First-principles data

trigonal lithium manganese chromium chloride LiMnCrCl6 (P312, trigonal) was studied in r²SCAN, where its calculated bandgap energy equals 1.9 eV.
Within r²SCAN, monoclinic LuMgBC2 (Cm, monoclinic) is found to have a calculated bandgap energy of 0.9 eV.
Within HSE, monoclinic Ga3PSe3 (Cm, monoclinic) is found to have a calculated bandgap energy of 1.8 eV.
monoclinic tantalum carbide Ta3C2 (C2/m, monoclinic) was studied in GGA-PBE, where its calculated bandgap energy equals 0.0 eV.
trigonal rubidium palladium carbide Rb2PdC2 (P-3m1, trigonal) was studied in HSE, where its calculated bandgap energy equals 2.4 eV. In experiments on it, the optical gap is 2.77 eV (at the absorption edge's inflection point, at an unstated temperature, by diffuse reflectance, on a powder).
trigonal lutetium copper selenide LuCu3Se3 (P-31m, trigonal) was studied in HSE, where its calculated bandgap energy equals 1.9 eV.
Within DD-r²SCANH, trigonal Be(BF4)F (P31c, trigonal) is found to have a calculated bandgap energy of 16.3 eV.
tetragonal Mg2SbN3 (P4_2/mnm, tetragonal) was studied in r²SCANh, where its calculated bandgap energy equals 2.7 eV.